DFT results

With r2SCAN+DMFT at 600 K with a fixed double counting, we obtain for Tc₈Rh (space group #139) (remark: with mostly assumed scattering) an electronic contribution to the thermal conductivity of the paramagnetic phase at 600 K (DMFT) of 132.0 W/(m K).

With hybrid DFT (HSE06), we obtain for TlICl₄ (space group #140) a calculated bandgap of 2.6 eV.

With DFT (PBEsol), we obtain for MgTaB₄ (space group #191) a cell volume per atom of 9 A^3/atom.

Calculations on a (100)-oriented surface of Pd₈Ge (space group #139) with r2SCAN+rVV10 yield a specific surface energy of 1.9 J/m2.

Calculations on Nb₅Mo (space group #123) with r2SCAN+rVV10 yield an incompressibility of 192 GPa.

With PET-MAD, in a cluster expansion on structures that the potential relaxed and DFT didn't, we obtain for Sc₄GeSe₃ (space group #139) (pair: Ge Se) (remark: not scaled to DFT) an ordering energy from an MLIP-based cluster expansion, scaled to DFT of 17 meV per atom.

Calculations on Zn₂GaO₂N (space group #36) (temperature: 600, bands: hse06, carriers: electrons, doping: 19) with AMSET without the carriers' screening of phonons (r2SCAN's bands fitted to HSE06's, with spin-orbit coupling) yield a thermoelectric power from AMSET for 10¹⁹ electrons/cm³ at 600 K of -185 μV/K, a maximum n-type power factor at 600 K (AMSET) of 2.9 μW/(cm K²), a maximum n-type power factor along the best axis at 600 K (AMSET) of 3.0 μW/(cm K²), an AMSET n-type PF_best/PF_worst at 600 K and the optimal doping for the best axis of 1.1 and a peak n-type ZT at 600 K with an assumed lattice thermal conductivity of 0.15.

With HSE06, with r2SCAN's spin-orbit correction, we obtain for Ba3Sb2S7 (space group C2/c) (wavelength: 200, thickness: 2000, diameter: 50, bias: 3, gap: HSE06, bands: semilocal) a calculated absorber energy bandgap (Eg) in the photodiode of 2.76 eV.

With DFT (r2SCAN), we obtain for WMo (space group #65) a hyperbolic bandwidth of 0.00 eV, a C* (CIE L*C*h) of 2, a lightness L* of 80.5, a CIE a* of 0.00, a b* of 2 and a smallest principal plasma frequency ħω_p of 7.88 eV.

With r2SCAN+rVV10, we obtain for hcp Tm (space group P63/mmc) (remark: 4f moments left out) a magnetic moment of 0.6 μB/atom. In experiments on Tm (P63/mmc), the saturation moment per atom is 7.14 μB.

With Boltzmann equation in the hybrid HSE06, we obtain for ScV₃O₉ (space group #15) a mean phonon Γ/ω (HSE06, 300 K) of 15.4 %.

Calculations on Fe₇GaAl₄ (space group #164) with DFT (PBEsol) yield a mean current spin polarization ⟨P⟩ (e-ph scattering only) of 76 %, a max. current spin polarization P_max over all directions (e–ph scattering only) of 83 %, a magnitude of the mean spin polarization P of the phonon-limited conductivity of 76 % and a phonon contribution to the resistivity at T = 300 K along the best-conducting axis of 19.11 μΩ·cm.

Calculations on Ca₃RuO₆ (space group #148) with Meep, on r2SCAN yield a wire-grid PER at 248 nm of 1.0 dB and an optical transmission through the wire-grid polarizer (WGP) at 248 nm of 96 %.

Calculations on ThRh₂In₂ (space group #36) with DFT (r2SCAN) yield a magnetic moment of 0.0 μB/atom.

Calculations on SrGa₂Te₄ (space group #66) with Boltzmann equation in r2SCAN+rVV10 yield a relative coherence contribution to the lattice thermal conductivity at 300 K (BTE, r2SCAN) of 4.49 %, a κL,max/κL,min at 300 K (r2SCAN, BTE) of 1.90, a worst-direction phonon thermal conductivity kph at 300 K (Boltzmann transport, r2SCAN) of 1.43 W/(m K), a mean ratio of phonon line width to phonon frequency at 300 K (DFT-BTE, r2SCAN) of 1.40 %, a lattice thermal conductivity (κxx + κyy + κzz)/3 at 300 K (r2SCAN, BTE) of 1.86 W/(m K) and an orientationally averaged lattice contribution to the thermal conductivity for a crystallite size of 20 nm at 300 K (vdW-corrected r2SCAN) of 0.870 W/(m K).

Calculations on NbTe₄Br (space group #15) with hybrid DFT (HSE06) yield a formation energy per atom of -0.5 eV atom⁻¹.

Calculations on Sn3WO6 (space group P1) with DFT (r2SCAN) (remark: without LO-TO splitting) yield an ω_max(Γ) of 846 cm⁻¹.

Calculations on TiGeO₄ (space group #65) with AMSET without the carriers' screening of phonons (r2SCAN's bands fitted to HSE06's, with spin-orbit coupling) yield a Fröhlich scattering fraction for holes in the impurity-free crystal at 900 K of 100 %, a p-type power factor anisotropy at 900 K (AMSET, best-axis peak over worst-axis value at the same doping) of 1.5, a p-type PF_max (AMSET, best axis, 900 K) of 3.6 μW/(cm K²), a hole conductivity σp from AMSET (10¹⁹ holes/cm³, 900 K) of 2 S/cm and a hole mobility at p = 10¹⁹ cm⁻³ and 900 K (AMSET) of 1 cm2/V·s.

Calculations on Ba₃In₂O₆ (space group #139) with DD-r2SCANH with spin-orbit coupling yield a calculated bandgap of 3.0 eV. In experiments on it, the band gap is 2.8 eV (tetragonal, powder).

Calculations on CeRu₂Si₂ (space group #139) with r2SCAN+rVV10 yield a largest principal plasma frequency of 4.28 eV and a plasma frequency anisotropy (ωp,max − ωp,min) of 1.58 eV.

Calculations on a (213̄1)-oriented surface of NdMgGa (space group #189) with DFT (r2SCAN) yield a specific surface energy of 1.2 J/m2.

Calculations on Sc₃CoRu₂ (space group #65) with DFT (r2SCAN) yield a calculated density of 6.81 g/cm^3, a ΔE vs. competing phases of 9 meV per atom, a cohesion energy of 5.37 eV atom⁻¹ and an electronic DOS g(EF) of 0.49 per eV per atom.

With an independent-particle absorption spectrum (r2SCAN+rVV10, shifted to HSE06's gap), we obtain for AgPbSbS3 (space group P21/c) (gap: HSE06, wavelength: 589, thickness: 500) a calculated absorption onset offset E_onset − Eg of 0.30 eV, a real part of the complex refractive index at 589 nm of 3.75 and a birefringence at 589 nm of 0.294.

With DFT (r2SCAN), we obtain for HoPt7Sb2 (space group I4/mmm) a formation energy per atom of -0.7 eV atom⁻¹.